Calculated properties

HSE06@PBE predicts that a nanosheet of ordered AlTe0.5Se0.5 (remark: doubtful) has an ionization energy of 5.56 eV.

DFT-PBEsol gives anatase TiO2 (I41/amd) a cell volume per atom of 11.3 Å³/atom. As measured, TiO2 (I41/amd) has a volume of 12.01 Å³/atom (diffraction).

PBE+D3(BJ) gives a nanosheet of S2 Ta1 a work function Φ of 5.00 eV.

DFT-PBEsol predicts that tetragonal ordered Ba0.5Sr0.5Al4 (P4/nmm) (2/2 superlattice) has a density of states within about 0.4 eV of the Fermi energy of 0.271 states/eV per atom.

DFT (LDA) predicts that tetragonal ordered Li3OBr0.5Cl0.5 (P4/mmm) (1/1 superlattice) has a Hill shear modulus of 45.23 GPa, an E_Hill of 108.0 GPa, a ν_H of 0.194, a longitudinal wave speed c_L in a polycrystal of 6.589 km s⁻¹, a transverse wave speed c_T in a polycrystalline solid of 4.060 km s⁻¹ and a Debye temperature from elastic constants of 591.9 K.

DFT-PBE predicts that L21 Co2MnTi has a formation energy from the elements of -0.30 eV atom⁻¹.

PET-OMat-S (machine-learned potential) gives trigonal Co1 Cu2 Ni4 Pt1 (P3m1) (2/2 superlattice) a formation energy from the elements of 0.06 eV atom⁻¹.

DFT-PBEsol gives ceria (CeO2) (Fm-3m) (remark: doubtful) an effective mass of electrons of 3.31 mₑ.